Calculated properties

Crystal & Space group & System & Theory & Volume [Å³/atom] & lab value \\
\hline
Ti$_3$Si$_2$N$_6$ & R$\bar{3}$m, #166 & - & r2SCAN & 10.1 & - \\
TlCl$_3$ & C2/m, #12 & - & r2SCAN+rVV10 & 27.7 & - \\
Co$_2$K$_3$Se$_3$F & Amm2, #38 & - & r2SCAN+rVV10 & 26.9 & - \\
In$_2$Ca$_8$O$_{11}$ & Cmcm, #63 & - & r2SCAN & 13.4 & - \\
GdNaGe$_{38}$Se$_8$S$_{32}$ & P1, #1 & - & r2SCAN & 23.6 & - \\
CaAl3 & Cmcm & no spin & r2SCAN & 22.0 & - \\
PrPt2 & Fd-3m & - & r2SCAN & 19.7 & volume 19.09 Å³/atom (diffraction) \\
W$_{10}$Ge$_{10}$Si$_9$ & I4/mmm, #139 & - & r2SCAN & 15.0 & - \\
InIr$_2$Ca$_2$ & C2/c, #15 & - & r2SCAN & 22.4 & - \\
LaCu2Al10 & Fmmm & - & r2SCAN & 16.8 & - \\
TiAlLaSrO$_6$ & P4mm, #99 & - & HSE06 & 11.3 & - \\
ZnBeAsI & Pna2$_1$, #33 & - & r2SCAN+rVV10 & 24.0 & - \\